Simulation summary

| Crystal | Space group | Case | Theory | Remark | Result | experimental value |
|---|---|---|---|---|---|---|
| AsCu6N | Fm-3m | - | DFT (PBEsol) | - | n_e − n_o 0.000 | - |
| BNb2Sb | P63/mmc | lattice parameters set to Nb2BAs values | DFT (PBEsol) | - | bulk resistivity at room temperature 22.4 μΩ-cm | - |
| Hf2PbC | P63/mmc | - | DFT (r2SCAN) | - | cell parameter a 3.370 Å; c-axis length 14.59 Å; density ρ 13.33 g/cc; mean nearest-neighbour distance 2.495 Å; shortest C–X distance (X in the first shell) 2.282 Å; maximum first-shell C–neighbour separation r_max 2.282 Å | a = 3.358 Å (powder) |
| AuCaP | P63/mmc | - | DFT (PBEsol) | - | lowest optical-branch frequency at the BZ center (negative for an imaginary mode) 58.85 cm-1 | - |
| BrH2K3 | P-3m1 | - | DFT (PBEsol) | - | electron band mass 0.47 m_0 | - |
| ScTiNi4Al2 | P4/mmm | on the lattice of ScTiCu4Al2 | DFT (PBEsol) | - | density of states within about 0.2 eV of the Fermi energy 0.699 states/eV per atom | - |
| Ge5Si | P3m1 | +0.8% uniaxial strain along [0001] | r2SCAN0 | doubtful: the run may have ended in a false, metastable or unconverged electronic or spin state | calculated lowest direct bandgap 1.943 eV | - |
| SnGeSi4 | P3m1 | - | MS2 | doubtful: it includes the strain energy of another functional's geometry | heat of formation 0.13 eV per atom | - |
| Bi2SeO6 | Ccce | - | DFT (PBEsol) | - | atomic volume 13.8 A^3/atom | - |
| Si2SO3 | C2 | - | DFT (PBEsol) | - | shear modulus (VRH average) 28.58 GPa; aggregate Young's modulus Y (VRH) 64.39 GPa; highest Gamma-point phonon wavenumber of the calculated cell 1048 cm-1; mixing energy relative to SiS2 and SiO2 in the I-42d structure 62.65 meV/atom; VRH Poisson's ratio 0.126; longitudinal sound speed in the polycrystalline material 5.436 km/s | - |
| η-AuSn4 | Ccce | [001] axis strained uniaxially by +0.8% | HSE12+SOC | - | density of states within about 0.2 eV of the Fermi energy 0.369 states/eV per atom; E_strained − E_unstrained 0.353 meV/atom; uniaxial tensile stress (negative in compression) 0.616 GPa | - |
| FrSe2Y | R-3m | uniaxial strain ∥ [11-20]: +1.6%, transverse dimensions constant | DFT (r2SCAN) | without LO-TO splitting | highest-frequency Γ mode without LO–TO splitting 198 cm-1 | - |
| Pt2SeS | Fmmm | - | PET-MAD-S 1.6 (machine-learned potential) | - | heat of formation -0.44 eV per atom | - |
| CoF6Y | R-3 | - | DFT (PBEsol) | - | magnetization M 0.50 μ_B/atom | - |
| delafossite CuAlO2 | R-3m | +1.5% biaxial strain in the (10-10) plane, other dimensions held | AM05+U | - | calculated bandgap energy 2.09 eV | - |
| Bi2ClO4Sm | P4/mmm | - | DFT (PBEsol) | - | density of states within about 0.2 eV of the Fermi energy 0.744 states/eV per atom; spin polarisation near the Fermi level 99.47 %; largest on-site spin moment 4.965 Bohr magnetons | - |